Calculated properties

Formula & Symmetry & Theory & Remark & Average volume per atom [Å3/atom] & experimental value \\
\hline
ordered Cd0.5Zn0.5Se & Pmn2_1, #31 & PET-MAD-S 1.6 (machine-learned potential) & - & 25.6 & - \\
M-NbYO4 & - & r2SCAN meta-GGA & - & 12.3 & volume 12.36 Å³/atom (diffraction) \\
PtNiCo4Fe6 & C2/m, #12 & EAM (force field) & doubtful: it relaxed to a cell whose proportions differ from the given one's by over 8% & 11.4 & - \\
Au5Ag & C2/m & DFT (PBEsol) & - & 16.9 & - \\
cubic AlCs3F6 & Fm-3m, #225 & r2SCAN meta-GGA & - & 19.9 & volume 20.26 Å³/atom (diffraction) \\
MoTa2CN2 & Pm, #6 & DFT (PBE) & - & 10.7 & - \\
Ir & Cmcm, #63 & MACE-MPA-0 (machine-learned potential) & - & 14.4 & Ir (Fm-3m): volume 14.15 Å³/atom (diffraction) \\
TiLaSi2 & Pmn2_1, #31 & DFT (PBEsol) & - & 19.2 & - \\
Ti2CN & Pmmn & DFT (PBEsol) & - & 9.6 & - \\
diamond-cubic Ge & Fd-3m & DFT-LDA & - & 22.8 & volume 22.64 Å³/atom (298 K, diffraction) \\
AgGaTe2 & I-42d & SevenNet-l3i5 (machine-learned potential) & - & 31.7 & volume 29.51 Å³/atom (diffraction) \\
AlGaSbAs & Pm, #6 & PET-MAD-S 1.6 (machine-learned potential) & - & 25.9 & - \\